Formula; Space group; System; measured; Method; Remark; Result
orthorhombic ZnSiN2; Pna21; on the r2SCAN structure; -; G0W0 from r²SCAN; -; computed direct band gap 5.55 eV
rhombohedral Th3N4; #166; -; a = 3.871, c = 27.385 Å (hR7); r²SCAN+D4; -; "lattice constant a 3.867 angstrom; lattice constant c 27.329 angstrom"
chalcopyrite AgGaSe2; I-42d; -; bulk modulus = 59.8 GPa (chalcopyrite); r²SCAN+D3; -; bulk modulus K 60 GPa
YbAs; Fm-3m; -; -; r²SCAN-L; -; magnetic moment per atom 0.0 μB per atom
orthorhombic Cr2SiO4; #70; -; -; revPBE+D3; D3 may have made this false; m_spin(Cr) 2.69 μ_B
tetragonal ZrAu2; #139; -; -; revTPSS; -; magnetic moment per atom 0.0 μB per atom
kagome-staircase Ni3V2O8; -; -; volume = 10.70 Å³/atom (diffraction); DFT-r2SCAN; -; mean atomic volume 11 Å³/atom
kieserite-type FeSO4·H2O; -; -; -; revTPSS; -; "elastic modulus C33 59.1 GPa; elastic modulus C44 22.3 GPa; elastic modulus C66 29.4 GPa"